First-principles data

Calculations on Na<sub>2</sub>CuBr<sub>3</sub> (P-3m1) with PET-MAD-S 1.6 (machine-learned potential) (remark: without LO-TO splitting) yield a highest phonon wavenumber at q = 0 (without LO–TO splitting) of 217 cm^-1.
Experiment gives unstrained InGaP2 (alloy, F-43m) a highest zone-centre phonon of 372 cm⁻¹ (infrared transmission). With CHGNet 0.3.0+D3(BJ) (machine-learned potential), we obtain for InGaP2 (P3m1) (+3% shear strain between [11-20] and [1-100]) (remark: without LO-TO splitting) a highest phonon wavenumber at q = 0 (without LO–TO splitting) of 306 cm^-1.
Calculations on B2 AlNi (Pm-3m) with PET-MAD-S 1.6 (machine-learned potential) (remark: without LO-TO splitting) yield a highest phonon wavenumber at q = 0 (without LO–TO splitting) of 303 cm^-1.
Calculations on NbV (Cmmm) (+0.75% shear deformation between [100] and [001]) with GGA-PBE (remark: without LO-TO splitting) yield a highest phonon wavenumber at q = 0 (without LO–TO splitting) of 226 cm^-1.
Calculations on YScInN<sub>3</sub> (I4mm) (biaxially strained by -2% in the (100) plane) with GGA-PBEsol (remark: without LO-TO splitting) yield a highest phonon wavenumber at q = 0 (without LO–TO splitting) of 610 cm^-1.
As measured, HfSiO4 (I41/amd) has a highest zone-centre phonon of 1022 cm⁻¹ (powder, Raman spectroscopy). With GGA-PBE, we obtain for HfSiO<sub>4</sub> (Cmmm) (remark: without LO-TO splitting) a highest phonon wavenumber at q = 0 (without LO–TO splitting) of 831 cm^-1.
Experimentally, ZnSe (F-43m) has a highest zone-centre phonon of 205 cm⁻¹ (zinc blende, powder, 300 K, Raman scattering). With r²SCAN, we obtain for zinc-blende ZnSe (remark: without LO-TO splitting) a highest phonon wavenumber at q = 0 (without LO–TO splitting) of 205 cm^-1.
Calculations on Ag<sub>2</sub>CuAl (P4/mmm) (pressure: 4 GPa) with EAM (force field) (remark: without LO-TO splitting) yield a highest phonon wavenumber at q = 0 (without LO–TO splitting) of 288 cm^-1.